DFT results

- LiZrRuSb (F4̄3m, #216): GGA-PBEsol hole effective mass mh* harmonically averaged over directions 0.662 m_0, G_Hill 73.87 GPa, Young's modulus (Voigt–Reuss–Hill average) 189.7 GPa, elastic stiffness constant C11 216.7 GPa, elastic stiffness constant C12 111.5 GPa
- Au₂CuVTe₄ (P4̄2m, #111): HISS hole effective mass mh* harmonically averaged over directions 0.316 m_0, G_Hill 15.49 GPa, Young's modulus (Voigt–Reuss–Hill average) 39.37 GPa, elastic stiffness constant C11 52.57 GPa, elastic stiffness constant C12 18.60 GPa, elastic stiffness constant C13 17.06 GPa
- TiNbSe₄ (P3̄m1, #164): MS-PBEl density of states within about 0.2 eV of the Fermi energy 0.465 states/eV per atom
- NaBeSb (P6₃/mmc, #194): BEEF-vdW volume 23.6 A^3/atom [experiment: volume = 23.10 Å³/atom (diffraction)]
- In₂AsN (P4/mmm, #123), at 4 GPa: HSE volume 17.3 A^3/atom
- ordered Hg₀.₅Zn₀.₅Se (Cm, #8): GGA-PBEsol incompressibility 57 GPa
- ordered Zn₀.₅Cd₀.₅Ga₂O₄ (F4̄3m, #216): GFN1-xTB (tight binding) S-wave velocity of the polycrystalline material 2.276 km s⁻¹, θD from the mean sound velocity 333.6 K
- LuBiO₄ (C2/c, #15), on the lattice of ScBiO4: DFT-LDA calculated Eg 0.87 eV
- NbAu₃ (P4/nmm, #129): AM05 volume 17.2 A^3/atom
- L12 Fe₃Ge, -3% uniaxial strain along [111], other dimensions held: BEEF-vdW lowest q = 0 optical phonon frequency ν_opt (minus sign if imaginary) 175.8 cm^-1
- TaMoRuPt (Pmmm, #47): GGA-PBEsol electron-phonon resistivity at 300 K 11.1 μΩ·cm
- V5Ru3 (Cmmm): HSE12 density of states within about 0.4 eV of the Fermi energy 0.500 states/eV per atom
- BaPdAs (P-6m2): r²SCAN (remark: without LO-TO splitting) highest optical phonon frequency at Γ 199 cm^-1
- CaInGeH (P3m1, #156): SevenNet-0 (machine-learned potential) incompressibility 38 GPa
- TaHfMoP₃ (R3, #146): PET-OMAD-S (machine-learned potential) volume 15.6 A^3/atom
- Y₅B (R3̄m, #166): HSE lowest q = 0 optical phonon frequency ν_opt (minus sign if imaginary) -212.0 cm^-1
- ordered In₀.₅Ga₀.₅Sb₀.₇₅As₀.₂₅ (P3m1, #156): OFR2 formation energy per atom -0.15 eV atom⁻¹
- MgCu₂SiS₂Se₂ (Fmm2, #42): r²SCAN lowest q = 0 optical phonon frequency ν_opt (minus sign if imaginary) 67.41 cm^-1, average electronic part of the relative permittivity 6.589, zero-frequency electronic refractive index (directional average) 2.567
- copper chromium diselenide (CuCrSe₂) (R3m, #160): HSE formation energy per atom -0.65 eV atom⁻¹
- IrAsTe (Pca2₁, #29): GGA-PBEsol calculated Eg 0.63 eV
- SnS2 (Fd-3m), -3.6% uniaxial strain along [001]: GLLB-SC calculated Eg 2.25 eV [experiment: unstrained SnS2 (berndtite, P-3m1): band gap = 2.1 eV]
- Na₂MgSnSe₄ (I4̄, #82), at 1 GPa: rMGGAC (remark: doubtful: the run may have ended in a false, metastable or unconverged electronic or spin state) calculated minimum vertical band gap 2.905 eV
- ordered Mg₀.₂₅Cd₀.₅Zn₀.₂₅Te (I4̄, #82): HISS+SOC calculated Eg 2.11 eV
- MgScIrRh (F4̄3m, #216): PET-OMAD-S (machine-learned potential) G_Hill 69.49 GPa, Young's modulus (Voigt–Reuss–Hill average) 179.9 GPa, elastic stiffness constant C11 224.2 GPa, elastic stiffness constant C12 106.6 GPa, elastic stiffness constant C44 77.70 GPa, VRH Poisson's ratio 0.294